[GGA-PBEsol] Li3LaCSe (P3m1) (remark: doubtful: it includes the strain energy of another functional's geometry): heat of formation = -0.57 eV/atom
[GGA-PBE] LiAg3Cl4(100) (C2/m), 12.8 Å film: nearest-neighbor distance averaged over all atoms = 2.534 Å, distance between the top and bottom atomic planes of the slab = 10.20 Å, minimum interatomic distance = 2.419 Å
[r²SCAN] SnPbSi4Ge6 (Pm), V_Ge⁰ (site 6 of 6), 24-atom cell: electronic density of states near the Fermi level (within about 0.4 eV) = 0.211 states/eV per atom
[optB88-vdW] WSSe (P-3m1), sheet, 1 layer (remark: doubtful): electron affinity = 4.23 eV
[GGA-PBE] RbAu (Pm-3m), (110) surface, 14.8 Å film: VBM depth below vacuum = 3.57 eV
[HSE06@PBE] cassiterite (tin dioxide), under +2% of biaxial strain in the (001) plane: calculated widest DOS gap near the Fermi level E_F = 2.551 eV, calculated energy gap between occupied and unoccupied states = 2.551 eV [expt.: unstrained SnO2 (P42/mnm): band gap 3.54 eV]
[GGA-PBEsol] wurtzite aluminum nitride: elastic tensor component C44 = 111.0 GPa, ν (Hill average) = 0.252, speed of sound (longitudinal, polycrystalline) = 10.51 km/s, speed of sound (shear waves, polycrystal) = 6.050 km/s, elastic Debye temperature θ_D = 914.6 K [expt.: C44 125 GPa (wurtzite, 298 K), Poisson's ratio 0.24 (ceramic, substrate material), longitudinal speed of sound 10.7 km/s (ceramic, density 3.23 g/cm3), transverse speed of sound 6333 m/s (wurtzite), Debye temperature 966 K (single crystal, from elastic constants, average of measured single-crystal elastic constants)]
[GGA-PBE] TiTa2NbC4 (R3m), neutral Nb vacancy, 32-atom cell: electronic density of states near the Fermi level (within about 0.4 eV) = 0.281 states/eV per atom
[GGA-PBEsol] Au5Ag, (100)-oriented slab, about 14 Å thick ({111} on the underlying cubic axes), with Pt for the outermost Au: calculated VBM–CBM gap = 0.00 eV
[rSCAN] germanium nitride (I-43d), V_Ge⁰, 28-atom cell (remark: doubtful): calculated widest DOS gap near the Fermi level E_F = 0.682 eV
[HSE06] ordered Bi2Se1.5Te1.5 (Cm): calculated widest DOS gap near the Fermi level E_F = 0.499 eV, calculated energy gap between occupied and unoccupied states = 0.499 eV
[HSE06] wurtzite InN (P63mc): calculated VBM–CBM gap = 0.73 eV [expt.: band gap 0.7 eV (300 K, direct)]
[PBE+D3] α-CdSO4 (Pmn21): volume per atom = 12.5 Å³/atom [expt.: volume 12.12 Å³/atom (diffraction)]
[GGA-PBEsol] orthorhombic lithium magnesium nitride(001), 5.0 Å film: nearest-neighbor distance averaged over all atoms = 1.967 Å, distance between the top and bottom atomic planes of the slab = 4.222 Å, minimum interatomic distance = 1.846 Å
[GGA-PBEsol] Nb2CSb MAX phase(11-20), 6.6 Å film: electronic density of states near the Fermi level (within about 0.2 eV) = 0.663 states/eV per atom
[GGA-PBEsol] Ga2NP (Pmn2_1): lattice parameter a = 3.483 Å, b lattice parameter = 6.156 Å, c = 5.699 Å, theoretical density = 5.013 g cm⁻³, nearest-neighbor distance averaged over all atoms = 2.054 Å, minimum interatomic distance = 1.959 Å
[GGA-PBE] HfTa2C3 (P-3m1), W_Hf, 1 in 4: energy of substitution = 2.46 eV
[HSE06] ordered Na0.5Li0.5Cl (P4/mmm): calculated VBM–CBM gap = 7.05 eV
[GGA-PBE] Al3P2As (Imm2): lattice parameter a = 3.949 Å, b lattice parameter = 11.85 Å, c = 5.583 Å, theoretical density = 2.770 g cm⁻³, nearest-neighbor distance averaged over all atoms = 2.400 Å, minimum interatomic distance = 2.388 Å
[GGA-PBEsol] iron(111) (Fm-3m), 5.9 Å film (remark: doubtful): nearest-neighbor distance averaged over all atoms = 2.354 Å, distance between the top and bottom atomic planes of the slab = 3.802 Å, minimum interatomic distance = 2.354 Å
[GGA-PBE] FeCoNi (I4mm): lattice parameter a = 2.491 Å, c = 10.83 Å
[GGA-PBE] Ga3P2As(010) (Imm2), 11.8 Å film: VBM depth below vacuum = 5.11 eV
[MACE-MPA-0 (machine-learned potential)] TiWAlC (P-3m1), C_i⁰, 32-atom cell, from the pure elements: defect formation energy = 0.81 eV
[GGA-PBEsol] In3GaAl2Sb6 (Cm), Cd_In (site 2 of 3), 11.1% Cd: calculated energy gap between occupied and unoccupied states = 0.000 eV